{"formula": "In2Li2S6Si", "sg": "Cc", "xc": "HSE06 hybrid DFT", "theoretical minimum direct band gap [eV]": 3.30, "expt.": "band gap 3.61 eV (powder)"}
{"formula": "double perovskite cesium sodium bismuth chloride", "xc": "vdW-DF-cx", "theoretical minimum direct band gap [eV]": 3.91}
{"formula": "ClF6Na3Sn2", "sg": "R-3c", "xc": "PBE0", "theoretical minimum direct band gap [eV]": 5.29}
{"formula": "tetragonal barium titanium oxide", "xc": "r²SCAN+D4", "theoretical minimum direct band gap [eV]": 2.68, "expt.": "smallest direct gap 3.05 eV (tetragonal, single crystal, 298 K, from k^2 extrapolation, optical absorption edge)"}
{"formula": "Ba2InSe5Y", "sg": "Cmc2_1", "case": "on the r2SCAN+rVV10 structure", "xc": "DD-r²SCANH with spin-orbit coupling", "theoretical minimum direct band gap [eV]": 2.37, "expt.": "band gap 2.31 eV (powder, diffuse reflectance)"}
{"formula": "zinc-blende cuprous fluoride", "xc": "HSE06+D3", "theoretical minimum direct band gap [eV]": 0.42}
{"formula": "CsSnI3 (cesium tin triiodide)", "sg": "Pnma", "case": "on the r2SCAN+rVV10 structure", "xc": "HSE06 with spin-orbit coupling", "remark": "it relaxed far from the starting structure", "theoretical minimum direct band gap [eV]": 0.72}
{"formula": "cubic double perovskite barium magnesium tungstate", "xc": "vdW-DF2", "theoretical minimum direct band gap [eV]": 2.81}
{"formula": "KTaO3 (potassium tantalum oxide)", "sg": "Pm-3m", "xc": "MS2", "theoretical minimum direct band gap [eV]": 3.04, "expt.": "smallest direct gap 4.15 eV (295 K, spectroscopic ellipsometry)"}
{"formula": "Ga2Ru", "sg": "Fddd", "xc": "DFT (PBE)", "theoretical minimum direct band gap [eV]": 0.85}
{"formula": "NbF5 (niobium pentafluoride)", "sg": "C2/m", "xc": "B3LYP", "remark": "it relaxed far from the starting structure", "theoretical minimum direct band gap [eV]": 7.34}
{"formula": "Cl3CsIn", "sg": "I4/m", "xc": "rev-vdW-DF2", "theoretical minimum direct band gap [eV]": 1.91, "expt.": "optical gap 3.0 eV (charge-ordered distorted double perovskite, 300 K, optical absorbance)"}
{"formula": "spessartine (Al2Mn3O12Si3)", "xc": "r²SCANh", "theoretical minimum direct band gap [eV]": 5.07}
{"formula": "B1 calcium telluride", "case": "on the r2SCAN+rVV10 structure", "xc": "QSGW with the vertex", "theoretical minimum direct band gap [eV]": 4.07}
{"formula": "geikielite (magnesium metatitanate)", "sg": "R-3", "case": "on the r2SCAN structure", "xc": "DD-RSH-CAM", "theoretical minimum direct band gap [eV]": 6.79, "expt.": "band gap 3.7 eV (geikielite)"}
{"formula": "rock-salt lithium bromide", "sg": "Fm-3m", "xc": "HSE06 hybrid DFT", "theoretical minimum direct band gap [eV]": 6.20, "expt.": "band gap 7.6 eV (NaCl structure)"}
{"formula": "orpiment (diarsenic trisulfide)", "sg": "P2_1/c", "xc": "rVV10", "theoretical minimum direct band gap [eV]": 1.85, "expt.": "As2S3 (phase not stated): smallest direct gap 2.9 eV (single crystal, 10 K, strong direct-transition edge, optical absorption)"}
{"formula": "Bi6Cu3IS10", "sg": "Pnma", "xc": "vdW-DF3-opt2", "theoretical minimum direct band gap [eV]": 0.57}
{"formula": "wolframite-type MgWO4", "sg": "P2/c", "xc": "DFT (PBEsol)", "theoretical minimum direct band gap [eV]": 3.46, "expt.": "band gap 4.95 eV (77 K, excitation threshold of thermally stimulated luminescence)"}
{"formula": "Y2Mo4O15", "sg": "P21/c", "xc": "HSE06 hybrid DFT", "theoretical minimum direct band gap [eV]": 5.03}
{"formula": "β-cadmium diphosphide", "sg": "P4_32_12", "xc": "RPBE", "theoretical minimum direct band gap [eV]": 1.67, "expt.": "band gap 2.02 eV (single crystal, 293 K)"}
{"formula": "chalcopyrite copper indium sulfide", "xc": "r²SCANh", "theoretical minimum direct band gap [eV]": 1.09, "expt.": "band gap 1.5 eV (tetragonal, direct)"}
{"formula": "BiO9SmW2", "sg": "Pnma", "case": "on the r2SCAN structure", "xc": "G0W0 from HSE06", "remark": "4f levels left out", "theoretical minimum direct band gap [eV]": 5.17}
{"formula": "Na2ZnGe2Se6", "sg": "I4/mcm", "case": "on the r2SCAN+rVV10 structure", "xc": "DD-RSH-CAM with spin-orbit coupling", "theoretical minimum direct band gap [eV]": 2.96}